crystal; symmetry; system; theory; remark; net magnetization [μB per atom]; experiment
hexagonal FeO; P6_3/mmc, #194; ferromagnetic alignment; DFT-LDA; -; 1.98; -
orthorhombic Al5GeMn6; Cmmm, #65; -; GGA-PBEsol; -; 0.82; -
monoclinic Co3CuPt3; Cm, #8; under +2.25% shear between [001] and [010]; HSE; doubtful: the run may have ended in a false, metastable or unconverged electronic or spin state; 0.98; -
monoclinic Mn2NbTe6; C2/m, #12; lattice parameters set to NbTi2Te6 values; r²SCAN+rVV10; -; 0.58; -
triclinic Br2CuFeI2; P1, #1; biaxially strained by +2% in the (010) plane, cell otherwise fixed; HSE; -; 0.00; -
hexagonal IrNi5; P-62m, #189; (0001)-plane biaxial strain: -0.75%; GGA-PBEsol; -; 0.61; -
triclinic C10H6Cl2CuI4N2; P-1, #2; -; r²SCAN+D3(BJ); -; 0.04; -
rutile O2V; P4_2/mnm, #136; +3% strain applied along the [110] axis; vdW-DF; -; 0.33; -
orthorhombic Br5CrTi; Immm, #71; -; HSE; -; 0.71; -
monoclinic CaFeN2Sr; C2/m, #12; under uniaxial strain of -2.25% in the [100] direction, other dimensions fixed; HSE; -; 0.00; -
VMnAl2; P4/mmm; -3% biaxial strain in the (001) plane; r²SCAN; -; 0.82; -
tetragonal Co4NiRh3; P4mm, #99; -2.25% strain applied along the [110] axis; GGA-PBEsol; -; 0.92; -
tetragonal MnNb2O6; P4_2/mnm, #136; lattice parameters set to CuNb2O6 values; HSE; -; 0.56; -
tetragonal Co3Cu5NiPt; P4mm, #99; -; DFT-LDA; -; 0.52; -
tetragonal CuMnZn6; P4/mmm, #123; biaxially strained by +3% in the (001) plane, cell otherwise fixed; DFT-LDA; -; 0.38; -
monoclinic Cl3V; C2/m, #12; -; r²SCAN+D3(BJ); -; 0.50; -
SiMnSe4; C2/m; +1% biaxial strain in the (100) plane, other dimensions held; HSE; -; 0.50; -
tetragonal AuCo2CuPt4; P4mm, #99; (110)-plane biaxial strain: +3%; HSE; -; 0.69; -
MgNi6Ga; P4/mmm; -; TASK; -; 0.28; -
orthorhombic CrO4Sc; Cmcm, #63; -; DFT-LDA; -; 0.17; -
rhombohedral Co2In2Ni; R3m, #160; -; GGA-PBEsol; -; 0.55; -
C16H28CuN2O2; C2/c; -2.25% biaxial strain in the (100) plane; r²SCAN+D4; -; 0.02; -
orthorhombic Fe5PdPt4; Pmmm, #47; pressurized to 12 GPa; PBEsol+SOC; -; 1.56; -
BaVS3; Pm-3m; at 2 GPa; rev-vdW-DF2; doubtful; 0.06; -
gamma′-Co4N; -; biaxially strained by +2.25% in the (001) plane, cell otherwise fixed; GGA-PBEsol; -; 1.27; -
orthorhombic FeNiPtRh; Pmmm, #47; -; DFT-LDA; -; 1.16; -
tetragonal Ag8Ti; I4/mmm, #139; -; r²SCAN; -; 0.20; -
Mn2SeTe; P3m1; -; GGA-PBEsol; not the ground state; 2.45; -
monoclinic MnPdSb4; P2/m, #10; spin spiral, turn angle 90°; GGA-PBEsol; -; 0.00; -
orthorhombic AlIrMnNi; Pmmm, #47; -; r²SCAN; doubtful: it relaxed to a cell whose proportions differ from the given one's by over 8%; 1.17; -
double perovskite Ba2FeMoO6; -; (110)-plane biaxial strain: -2.4%; r²SCAN; -; 0.40; Ba2FeMoO6 (Fm-3m): net moment 0.39 μB/atom (give or take 0.1, with Fe on 1.5% of the Mo sites, at 5 K, by SQUID magnetometry, on a polycrystal)
monoclinic C2CuN2Se2; C2/m, #12; pressurized to 0.5 GPa; HSE03; doubtful; 0.14; -